We ran DFT-r2SCAN on Re2B (I4/mcm, No. 140) and found that its volumetric mass density is 18.46 g/cm3, its cohesive energy E_c is 7.29 eV atom⁻¹ and its N(E_F) is 0.382 per eV per atom.

We ran r²SCAN+rVV10 on half-Heusler YPdBi and found that its net magnetic moment μ is 0.0 Bohr magnetons per atom.

We ran DFT-r2SCAN on MnFeNi4Ga2 (P4/mmm, No. 123) and found that its largest atomic magnetic moment is 3.71 μ_B, its μ_0M is 1.06 T, its abs((N_↑ − N_↓)/(N_↑ + N_↓)) at E_F is 51 % and its energetic preference for ferromagnetism over the lowest-lying alternative ordering is 65 meV per magnetic atom.

As measured, AgInS2 (Pna21) has a volume of 24.22 Å³/atom (diffraction). We ran HSEsol on AgInS2 (Pna21) and found that its average volume per atom is 24 A^3/atom.